formula  space group  system  functional  remark  result  experiment
VZrHfN3  Imm2, #44  -  SevenNet-l3i5 (machine-learned potential)  -  lowest optical phonon at the zone centre (negative if imaginary) 127.5 cm⁻¹  -
ordered Hf0.25Zr0.75Se2  P-3m1, #164  biaxially strained by +1.5% in the (0001) plane  MACE-MPA-0+D3(BJ) (machine-learned potential)  -  energy relative to the unstrained cell 4.104 meV/atom; mean in-plane stress, positive in tension 1.741 GPa  -
CrMg2P2O9  Iba2, #45  -  r²SCAN  -  net magnetic moment 0.14 μB per atom  -
orthorhombic Ta3N5  -  biaxially strained by +1.6% in the (001) plane  GGA-PBE  -  mean electron effective mass 0.45 electron masses  -
GeSiO4  P21  -  HSE06@PBE  -  theoretical band gap 6.10 eV  -
WS3  Pm-3m, #221  -  rVV10  -  theoretical band gap 0.00 eV  -
tetragonal HfO2  -  [100] axis strained uniaxially by +1.6%  r²SCAN  -  volume 11.2 Å³ per atom  unstrained HfO2 (P21/c): volume = 11.53 Å³/atom (diffraction)
TiVCN  P4/mmm, #123  [001] axis strained uniaxially by -2%  GGA-PBEsol  doubtful  energy relative to the unstrained cell 7.535 meV/atom  -
GePb2  I-4m2, #119  -  PET-OMat-S (machine-learned potential)  -  formation energy 0.27 eV per atom  -
PdIn2  Immm  -  GGA-PBEsol  -  volume 19.3 Å³ per atom  -
MoTi2S4Se2  -  two-dimensional crystal  PW91  doubtful: the gap is so narrow that the bands may be crossed or inverted  theoretical smallest direct gap 0.107 eV  -
NbRu2IrO8  Imm2  at 10 GPa  GGA-PBEsol  -  volume 10.4 Å³ per atom  -